DFT results

- Ca3O2Br2 (space group C2/m, #12): r2SCAN meta-GGA density 3.33 g/cm³, energy above competing phases 62 meV/atom, cohesive energy 4.85 eV/atom
- Sr2Be3Al2B2O11 (space group I-4m2, #119), ISPIN = 1: r2SCAN meta-GGA energy of formation -2.93 eV/atom
- AgCuPtS2 (space group Cmc2_1, #36): r2SCAN+rVV10 net moment 0.00 μB/atom
- Cr3Si4O12 (space group C2, #5): r2SCAN+U+rVV10 (remark: the magnetic order is undecided) largest atomic moment 3.18 μB, magnetisation 0.11 T, lead of parallel spins over the best other order -7 meV per magnetic atom
- V9Cr3Cu3Ga4SiC4 (space group R3, #146), ISPIN = 1: r2SCAN meta-GGA shear modulus 133 GPa, Young's modulus 332 GPa
- ThFe4Ni8 (space group I4/mmm, #139): r2SCAN with spin-orbit coupling in second variation orbital moment of the most magnetic atom in r2SCAN 0.041 μB
- NiAuB (space group P-3m1, #164): r2SCAN meta-GGA volume 11.6 Å³/atom
- Sc3Ti3Mn6Ge4Si2 (space group P-62m, #189): r2SCAN meta-GGA net moment 0.81 μB/atom
- Cs2CaSe2 (space group Ibam): HSEsol volume 40.7 Å³/atom
- RhC3O6 (space group R-3, #148), ISPIN = 1: r2SCAN+rVV10 density 2.64 g/cm³, cohesive energy 5.67 eV/atom
- Rh2RuTe6 (space group Pnma, #62): r2SCAN+rVV10 density 8.43 g/cm³, energy above competing phases 9 meV/atom, cohesive energy 4.16 eV/atom, states at Fermi level 0.27 per eV per atom
- TiCoRhIn (space group F-43m, #216): r2SCAN meta-GGA density 9.03 g/cm³, energy above competing phases 0 meV/atom, cohesive energy 4.83 eV/atom, states at Fermi level 0.34 per eV per atom
- LaVO3 (space group Pnma, #62): r2SCAN+U volume 12.2 Å³/atom; vs expt.: volume 12.08 Å³/atom (diffraction)
- NaSrCaF5 (space group P2_12_12_1, #19): r2SCAN meta-GGA energy of formation -3.87 eV/atom
- Rb5GeO3(NH)(NH2) (space group P-1, #2): B3LYP calculated least direct gap 3.30 eV, density 3.54 g/cm³
- Mg2MnSnO6 (space group R-3): r2SCAN+U+rVV10 (remark: the magnetic order is undecided) largest atomic moment 2.71 μB, magnetisation 0.34 T, lead of parallel spins over the best other order 0.0 meV per magnetic atom
- InTa3N6 (space group Ia-3, #206): r2SCAN meta-GGA energy of formation -0.96 eV/atom
- GeV2O5 (space group C2/c, #15): HSE06 hybrid DFT calculated band gap 2.62 eV
- Mn3CoNiB5 (space group Cmcm, #63): r2SCAN meta-GGA net moment 0.00 μB/atom
- ZrN (space group P63/mmc), (10-11) surface: DFT (PBEsol) surface energy 1.90 J/m2
- Sc3MnC4 (space group Immm, #71), double counting: fixed, bands: pbesol, kelvin: 600: PBEsol+DMFT at 600 K with a fixed double counting magnetic ions' share of the states at the poorer edge of the gap by DMFT, taken as 0 if there is no gap or a wide band sets it 0.00 %
- ScFe (space group I4/mcm), (001) surface: DFT (PBEsol) work function 3.47 eV
- CrB2 (space group Cmmm, #65), double counting: fixed, bands: r2scan, kelvin: 600: r2SCAN+DMFT at 600 K with a fixed double counting magnetic ions' share of the states at the poorer edge of the gap by DMFT, taken as 0 if there is no gap or a wide band sets it 0.00 %
- ZnSO3·5H2O (space group P1, #1): r2SCAN+rVV10 volume 8.1 Å³/atom